Computed values

r2SCAN meta-GGA gives ZrTi2O2 [Cmmm] a bulk modulus of 197 GPa.
r2SCAN+U fit to orders predicts that Ni2PtO4 [Cmmm] (transition: Néel) has a Curie-Weiss temperature by the fit to orders of -342 K, a magnon bandwidth by the fit to orders of 91 meV and a magnon speed by the fit to orders of 32.9 km/s.
r2SCAN meta-GGA gives Dy2RhAg [P4/mmm] a volume of 21.6 Å³/atom.
Experiment gives FeOCl (Pmmn) a band gap of 1.9 eV. HSE06 hybrid DFT gives FeOCl [Pmmn] a band gap by HSE06 of 2.95 eV.
r2SCAN+U gives Na3MnO4 [Pmn21] a density of 2.68 g/cm³ and an energy above competing phases of 1 meV/atom.
r2SCAN meta-GGA predicts that Rh3P2 [P-4m2] has a density of 8.87 g/cm³, an energy above competing phases of 67 meV/atom, a cohesive energy of 5.38 eV/atom and a states at Fermi level of 0.44 per eV per atom.
G0W0 with spin-orbit coupling gives cubic perovskite CsHgF3 [Pm-3m] a calculated band gap of 3.30 eV.
In the lab, Li2ZrF6 (P-31m) shows a volume of 11.09 Å³/atom (diffraction). r2SCAN meta-GGA gives Li2ZrF6 [Fddd] a volume of 12.6 Å³/atom.